DFT results

Sr₄ZrPb₃O₁₂ [P1̄], +1.6% (010) biaxial strain
functional: r2SCAN+SOC
volume: 14.7 Å³/atom

δ′-niobium nitride, uniaxially strained by +0.75% along [11̄00]
functional: HISS
lowest optical phonon at the zone centre (negative if imaginary): 182.4 cm⁻¹

cobalt digermanide [Fm3̄m]
functional: PET-OMAD-S (machine-learned potential)
volume: 14.4 Å³/atom

Lu₂Zr₂S₇ [Fd3̄m]
functional: HSE06 hybrid DFT
volume: 23.0 Å³/atom

Ru₂Ni [P3̄m1], +1.6% (0001) biaxial strain
functional: r2SCAN meta-GGA
remark: doubtful
energy relative to the unstrained cell: 12.32 meV/atom

L21 TaCo₂Ga, -3.6% (001) biaxial strain
functional: PBEsol+SOC
net magnetic moment: 0.31 μB/atom

FeCo4Mn [P6/mmm], +2.4% uniaxial strain along [0001]
functional: r2SCAN meta-GGA
remark: doubtful
density of states within about 0.2 eV of the Fermi level: 0.904 states/eV per atom
spin polarisation near the Fermi level: -50.99 %
largest spin moment on one atom: 3.987 μB
energy relative to the unstrained cell: 6.266 meV/atom
uniaxial stress, positive in tension: 5.228 GPa

Cs₂K₂OIBr [I4mm]
functional: r2SCAN meta-GGA
volume: 38.3 Å³/atom

Ag2TeF6 [P-31m]
functional: DD-RSH-CAM
calculated band gap: 4.96 eV

SrCaOTe [P6₃mc]
functional: SevenNet-l3i5 (machine-learned potential)
lowest optical phonon at the zone centre (negative if imaginary): 41.36 cm⁻¹

TiMoPt6 [P4/mmm]
functional: DFT (PBEsol)
density: 18.23 g/cm³
mean distance to the nearest neighbour: 2.762 Å
lattice constant a: 3.909 Å
lattice constant c: 7.833 Å
mean distance from the Pt site to its 12 nearest neighbours: 2.766 Å

Li₂PbGeSe₄ [I4̄2m]
functional: DFT (PBEsol)
hole mass (harmonic mean over directions): 0.495 m_e
shear modulus (Hill average): 17.51 GPa
Young's modulus (Hill average): 45.81 GPa
elastic constant C11: 71.11 GPa
elastic constant C12: 27.87 GPa
elastic constant C13: 30.06 GPa

FrGaS₂ [C2/c]
functional: MS1
calculated smallest direct gap: 3.609 eV

Y₂NBi [P4/nmm]
functional: MACE-MPA-0 (machine-learned potential)
remark: without LO-TO splitting
highest zone-center phonon frequency: 457 cm-1

Ga₄CN₂O [I4̄2m]
functional: DFT (PBEsol)
lowest optical phonon at the zone centre (negative if imaginary): 164.2 cm⁻¹
mean lattice thermal conductivity at 300 K: 52.49 W/(m K)
lattice thermal conductivity across the c axis at 300 K: 51.99 W/(m K)
lattice thermal conductivity along the c axis at 300 K: 53.48 W/(m K)
mean lattice thermal conductivity at 300 K with a single isotope of each element: 54.43 W/(m K)

VMo₃ [P4/mmm]
functional: HSE06 hybrid DFT
formation energy: -0.11 eV/atom

ScInSb2Se6 [R3m]
functional: rVV10
remark: without LO-TO splitting
highest zone-center phonon frequency: 244 cm-1

AlLaAg₂ [R3̄m]
functional: r2SCAN meta-GGA
density of states within about 0.2 eV of the Fermi level: 0.527 states/eV per atom
mean Fermi velocity: 5.409 10⁵ m/s
shear modulus (Hill average): 24.29 GPa
Young's modulus (Hill average): 64.91 GPa
elastic constant C11: 124.1 GPa
elastic constant C12: 53.70 GPa

FeMn₂CoAl₂ [I4/mmm]
functional: MACE-MPA-0 (machine-learned potential)
formation energy: -0.23 eV/atom

V₂Fe [P3̄m1], at 7.5 GPa
functional: MACE-MPA-0 (machine-learned potential)
volume: 12.0 Å³/atom

Li₂ReCl₆ [R3̄]
functional: HSE06 hybrid DFT
net magnetic moment: 0.33 μB/atom

TiTaAlC [P-3m1]
functional: PBEsol+DMFT
largest lasting moment of a d shell in the paramagnet: 0.038 μB
largest instantaneous moment of a d shell: 1.551 μB
mass enhancement of the quasiparticles: 1.047

CaYIr₃Rh [R3m]
functional: HSE06 hybrid DFT
volume: 17.6 Å³/atom

AgCuO₂ [C2/m]
functional: DFT (PBEsol)
density of states within about 0.2 eV of the Fermi level: 0.352 states/eV per atom
mean Fermi velocity: 2.288 10⁵ m/s
resistivity times mean free path, ρλ (mean over directions): 30.19 10⁻¹⁶ Ω m²
energy relative to the Pmmm structure: 16.99 meV/atom

Hf2TiCoV4Ge4 [Amm2], at 15 GPa
functional: SG4
density of states within about 0.4 eV of the Fermi level: 0.708 states/eV per atom

UNI [P4/nmm]
functional: rVV10+SOC
largest spin moment on one atom: 1.686 μB
largest orbital moment on one atom, in size: 1.797 μB

magnesium gallium selenide [R3̄m]
functional: PET-OMat-S+D3(BJ) (machine-learned potential)
shear modulus (Hill average): 12.00 GPa
Young's modulus (Hill average): 31.81 GPa
elastic constant C11: 83.51 GPa
elastic constant C12: 34.20 GPa
elastic constant C13: 9.12 GPa
elastic constant C33: 35.94 GPa

strontium gallium tantalate [C2/m], lattice fixed to that of Sr₂InTaO₆
functional: TPSSh
calculated smallest direct gap: 4.794 eV

rock-salt zinc sulphide
functional: MACE-MPA-0 (machine-learned potential)
volume: 16.5 Å³/atom
experiment: ZnS (P63mc): volume 19.81 Å³/atom (diffraction)

AgInSTe [I2₁2₁2₁]
functional: r2SCAN meta-GGA
hole mass (harmonic mean over directions): 0.242 m_e

Y3Co2Ga [P4/mmm], -1.5% biaxial strain in the (001) plane
functional: r2SCAN meta-GGA
remark: doubtful
net magnetic moment: 0.22 μB/atom

Sc2YN3 [P21/m]
functional: r2SCAN meta-GGA
hole mass (harmonic mean over directions): 0.360 m_e
shear modulus (Hill average): 146.0 GPa
Young's modulus (Hill average): 349.4 GPa
Poisson's ratio (Hill average): 0.197
longitudinal speed of sound in a polycrystal: 8.907 km/s